Calculated properties

normal spinel Al₂MgO₄
functional: r²SCAN, at 300 K with vibrations
volume at 300 K with vibrations by r2SCAN: 9.55 Å³ per atom
observed: volume = 9.87 Å³/atom (diffraction)

LiGaO2 (Pmc21)
functional: G₀W₀@r²SCAN
electrons' onset of fast impact ionisation by G0W0: 13.5 eV
calculated band gap by G0W0, as the ionisation rates use it: 6.03 eV
lifetime of electrons 15 eV above the conduction bottom by G0W0: 5.15 fs
observed: LiGaO2 (orthorhombic, Pna21): band gap = 5.6 eV

TaMoO4 (I41md)
functional: r²SCAN+U
magnetic moment: 0.00 μB/atom

Bi3SbAs2 (Cm)
functional: a learned potential, on a structure that the potential relaxed and DFT didn't
volume by a learned potential, on a structure that it relaxed and DFT didn't: 29.46 Å³ per atom
formation energy by a learned potential, on a structure that it relaxed and DFT didn't: 0.035 eV per atom
energy above rivals by a learned potential, on a structure that it relaxed and DFT didn't: 38 meV per atom

Cs₂Cu₂O₁₂W₃ (P2₁2₁2₁)
functional: r²SCAN+U
remark: the magnetic order is undecided
magnetic moment: 0.00 μB/atom

Ba₄FeO₁₂Ru₂Sr (P4)
functional: r²SCAN+U
shear modulus: 58 GPa
Young's modulus: 148 GPa

O₆Pt₂Ti (Pbcn), temperature: 300
functional: Boltzmann equation in r²SCAN+U
mean lattice thermal conductivity at 300 K by the Boltzmann equation in r2SCAN+U: 27.55 W/(m K)
lattice thermal conductivity in its worst direction at 300 K by the Boltzmann equation in r2SCAN+U: 21.39 W/(m K)
ratio of the best direction's lattice thermal conductivity to the worst's at 300 K by the Boltzmann equation in r2SCAN+U: 1.54
mean width of the phonons, as a share of their frequency, at 300 K by the Boltzmann equation in r2SCAN+U: 0.64 %
share of the lattice thermal conductivity that is tunnelling between modes at 300 K by the Boltzmann equation in r2SCAN+U: 1.87 %

SbScTe₃ (C2/c), temperature: 600, bands: hse06, carriers: holes, doping: 19
functional: perturbation theory (r²SCAN)
electronic permittivity, as AMSET was given it: 14.8

CoGeTa₄ (P4/mcc)
functional: r²SCAN
density: 14.66 g/cm³
energy above competing phases: 32 meV/atom
cohesive energy: 7.04 eV/atom
states at Fermi level: 0.59 per eV per atom

Al₂GdLaO₆ (R32)
functional: r²SCAN
remark: the magnetic order is undecided
magnetic moment: 0.70 μB/atom

Fe₉Sn (P4/m), double counting: fixed, bands: r2scan, kelvin: 600
functional: r²SCAN+DMFT at 600 K with a fixed double counting, paramagnetic, with an assumed rate for phonons
resistivity at 600 K by DMFT: 119 μΩ cm
Seebeck coefficient at 600 K by DMFT: 1 μV/K

In₂MoSe₁₀Ta₄ (P3̄m1)
functional: rev-vdW-DF2
formation energy: -0.66 eV/atom

Rb₄S₃Te₃ (P1), (112̄) surface plane
functional: r²SCAN+rVV10
surface energy: 0.33 J/m2

PtSiTi (F4̄3m), temperature: 300
functional: Boltzmann equation in PET-MAD, on a structure that the potential relaxed and DFT didn't
mean lattice thermal conductivity at 300 K by the Boltzmann equation in a learned potential: 36.96 W/(m K)
lattice thermal conductivity in its best direction at 300 K by the Boltzmann equation in a learned potential: 36.96 W/(m K)
lattice thermal conductivity in its worst direction at 300 K by the Boltzmann equation in a learned potential: 36.96 W/(m K)
ratio of the best direction's lattice thermal conductivity to the worst's at 300 K by the Boltzmann equation in a learned potential: 1.00
mean lattice thermal conductivity with one isotope of each element at 300 K by the Boltzmann equation in a learned potential: 38.35 W/(m K)
mean width of the phonons, as a share of their frequency, at 300 K by the Boltzmann equation in a learned potential: 0.39 %

LiFe2GaRh2O8 (P43212)
functional: r²SCAN+U
magnetic moment: 0.00 μB/atom

BiSe₂Si (R3̄m)
functional: r²SCAN+rVV10
density: 6.73 g/cm³
energy above competing phases: 252 meV/atom
cohesive energy: 3.34 eV/atom
states at Fermi level: 0.32 per eV per atom

TmAgSn (F-43m)
functional: r²SCAN+rVV10
shear modulus: 43 GPa
Young's modulus: 110 GPa

MoO₆Te (R3̄)
functional: r²SCAN
remark: without LO-TO splitting
highest zone-center phonon: 935 cm-1

C₇Y₄ (P2₁/c)
functional: r²SCAN
calculated band gap: 0.84 eV

Mg₄SSe₃ (P6₃/mmc)
functional: r²SCAN+rVV10
shear modulus: 19 GPa
Young's modulus: 51 GPa

Ba₂SeSn₄Te₅ (P3̄m1)
functional: r²SCAN+rVV10
formation energy: -0.90 eV/atom

CeCuRbSe₃ (Cmcm)
functional: AMSET (on HSE06's bands)
mobility of electrons in the photodiode: 0.5 cm²/(V s)
mobility of holes in the photodiode: 7.7 cm²/(V s)

cubic CaF₆Hf
functional: r²SCAN
electronic permittivity: 1.88
lowest optical vibration: -7 cm⁻¹
highest vibration at Γ, with the longitudinal shift: 643 cm⁻¹
largest principal refractive index: 1.37
largest principal Born charge of Hf: 4.43 e

H₄LiPd₃ (I4/mmm)
functional: r²SCAN
formation energy: -0.22 eV/atom

AlBiLaO₄Sr₂ (P4/nmm)
functional: GGA-PBEsol
volume: 17.5 Å³/atom

Ag₂F₇NO (P2₁)
functional: HSE
calculated least direct gap: 2.94 eV

NbV3O8 (Cm)
functional: Boltzmann equation in r²SCAN+U
remark: without scattering by spins
ratio of the best direction's lattice thermal conductivity to the worst's at 300 K by the Boltzmann equation in r2SCAN+U: 1.65
lattice thermal conductivity in its worst direction at 300 K by the Boltzmann equation in r2SCAN+U: 5.22 W/(m K)
mean lattice thermal conductivity at 300 K by the Boltzmann equation in r2SCAN+U: 6.48 W/(m K)

CsGaBi2Sb2 (Pnma)
functional: r²SCAN+rVV10
bulk modulus: 25 GPa

CuHg₃Pd₅ (P6₃/mcm)
functional: r²SCAN
bulk modulus: 137 GPa

AsCuLi (F4̄3m)
functional: GGA-PBEsol
calculated band gap: 0.00 eV

Cu₂O₂Pb (C2/c), temperature: 300, mass of: Pb, mass: 85.5
functional: Boltzmann equation in the hybrid HSE06, with Pb's mass set to 85.5
mean lattice thermal conductivity at 300 K by the Boltzmann equation in HSE06, with one element's mass changed: 4.05 W/(m K)
lattice thermal conductivity in its best direction at 300 K by the Boltzmann equation in HSE06, with one element's mass changed: 5.38 W/(m K)
lattice thermal conductivity in its worst direction at 300 K by the Boltzmann equation in HSE06, with one element's mass changed: 2.88 W/(m K)
ratio of the best direction's lattice thermal conductivity to the worst's at 300 K by the Boltzmann equation in HSE06, with one element's mass changed: 1.87
mean lattice thermal conductivity with one isotope of each element at 300 K by the Boltzmann equation in HSE06, with one element's mass changed: 4.08 W/(m K)
mean width of the phonons, as a share of their frequency, at 300 K by the Boltzmann equation in HSE06, with one element's mass changed: 2.40 %

As₂Mo₃Te₂ (R3m)
functional: r²SCAN+rVV10
density: 8.17 g/cm³
energy above competing phases: 40 meV/atom
cohesive energy: 4.42 eV/atom
states at Fermi level: 0.45 per eV per atom